At the DFT-r2SCAN level, fluorite-type yttrium dihydride shows a volume of 11.7 Å³ per atom. Experiment gives it a volume of 12.02 Å³/atom (diffraction).

At the HSE06+BSE level, TlHF2 (R-3m) ([0001] axis strained uniaxially by +1%) shows a binding energy of the lowest direct exciton of 1.041 eV, an energy of the lowest bright exciton of 4.518 eV and a refractive index at 589 nm with excitons of 1.817.

At the HSE12 level, InCu2Sn4 (R-3m) (biaxially strained by -2% in the (11-20) plane) shows a density of states within about 0.2 eV of the Fermi level of 0.310 states/eV per atom, an energy relative to the unstrained cell of 4.797 meV/atom and a mean in-plane stress, positive in tension of -1.639 GPa.

At the HSE06+D3 level, rhombohedral ZnIn2S4 (R3m) (+1.5% biaxial strain in the (0001) plane, other dimensions held) shows a calculated band gap of 1.18 eV. Measurements on unstrained ZnIn2S4 (R3m) find a band gap of 2.86 eV (300 K, direct, allowed, optical).

At the LDA+SOC level, C40 vanadium disilicide shows a density of states within about 0.2 eV of the Fermi level of 0.583 states/eV per atom.

According to PET-OMat-S (machine-learned potential), Ir4Ni (I4/m) has a bulk modulus of 303 GPa.

At the AM05 level, Cd2Zn2SeTe3 (Cm) shows a hole mass (harmonic mean over directions) of 0.165 m_e.

According to optPBE-vdW, HfZrS3Se (Cm) has a calculated band gap of 0.84 eV.

According to PBEsol+DMFT, BaSrCrTaO6 (F-43m) (under an applied pressure of 4 GPa) (remark: not the ground state) has a largest lasting moment of a d shell in the paramagnet of 2.888 μB and a largest instantaneous moment of a d shell of 3.039 μB.

At the DFT-HSE06 level, stannite-type CuMn2InSe4 shows a formation energy of -0.82 eV per atom.

At the MS-PBEl level, chlorine (Cl) (P21/c) shows a calculated smallest direct gap of 2.529 eV.

According to SOGGA, CsAgPo (P4/nmm) has a formation energy of -0.44 eV per atom.

At the DFT-r2SCAN level, Y2ZrAs3 (I4/mmm) (remark: without LO-TO splitting) shows a highest zone-center phonon frequency of 224 cm⁻¹.

At the r2SCAN+SOC level, In2PSb (R3m) (at 1.5 GPa) shows a volume of 29.5 Å³ per atom.

At the DFT-r2SCAN level, Ba2Mg2P2O (P63/mmc) (remark: without LO-TO splitting) shows a highest zone-center phonon frequency of 554 cm⁻¹.

At the rMS-RPBEl level, Li6SbAs (P4/mmm) (1/1 SL) shows a formation energy of -0.65 eV per atom.